Computed values

formula, symmetry, case, theory, remark, result, measured
In5AlSb6, #25, "neutral In-on-Sb antisite defect (In_Sb) (site 3 of 4), 24-atom cell, from the pure elements", MACE-MPA-0 (machine-learned potential), -, defect formation energy 0.88 eV, -
Co6PdPtSi8, R3, -, PBE, -, calculated band gap 0.00 eV, -
PbBrI, #156, "2D slab, 2 layers", HSE06@PBE, doubtful, ionization energy 6.84 eV, -
MgSiN2 (magnesium silicon nitride), #166, "(11-20) surface plane, 8.5 Å film", LDA, -, calculated smallest direct gap 2.446 eV, "MgSiN2 (Pna21): smallest direct gap = 6.35 eV (film, optical transmittance)"
AlB2-type yttrium diboride, -, "neutral B vacancy (V_B), 24-atom cell, Y-rich", PBE, -, defect formation energy 1.25 eV, -
Zn2HfO4, #141, "substitutional P impurity at the O site (P_O), 1 in 16", SevenNet-0+D3(BJ) (machine-learned potential), -, substitution energy 5.30 eV, -
ordered Hf0.5Ti0.5Si2, #13, "substitutional Nb impurity at the Ti site (Nb_Ti), 1 in 4", PBE, -, substitution energy -0.13 eV, -
Hf3ZrS7Se, #1, "substitutional Y impurity at the Hf site (Y_Hf) (site 2 of 3), 1 in 6", PBEsol, -, calculated widest gap near the Fermi level 0.388 eV; calculated gap between filled and empty levels 0.000 eV, -
Hf3Ru3BiAs2, #143, -, PBE, -, density of states within about 0.4 eV of the Fermi level 0.511 states/eV per atom, -
AgCuBr2 (11-20), #156, 8.3 Å film, PET-OMat-S (machine-learned potential), -, surface energy 0.02 J/m2, -
NbSi3C4, #156, "substitutional N impurity at the C site (N_C) (site 2 of 4), 1 in 16", BLYP, -, density of states within about 0.4 eV of the Fermi level 0.243 states/eV per atom, -
ordered Ge0.5Si0.5O2 (1 0 0), #113, 4.3 Å film, PBEsol, -, electron affinity 5.57 eV, -
ordered Mg0.5Zn0.5Se, #186, -, PBE, -, energy of formation -0.97 eV/atom, -
Ge3Sb2Se6, #8, "substitutional Cd impurity at the Sb site (Cd_Sb) (site 1 of 2), 1 in 6", PET-OMat-S (machine-learned potential), doubtful: it includes the strain energy of another functional's geometry, substitution energy -0.84 eV, -
Al4P3N, #215, -, PBE, -, Vickers hardness (empirical estimate) 8.422 GPa; longitudinal speed of sound in a polycrystal 8.273 km/s; transverse speed of sound in a polycrystal 4.737 km/s; elastic Debye temperature 598.5 K, -
Al2PAs, Cm, -, B3LYP, -, calculated band gap 2.74 eV, -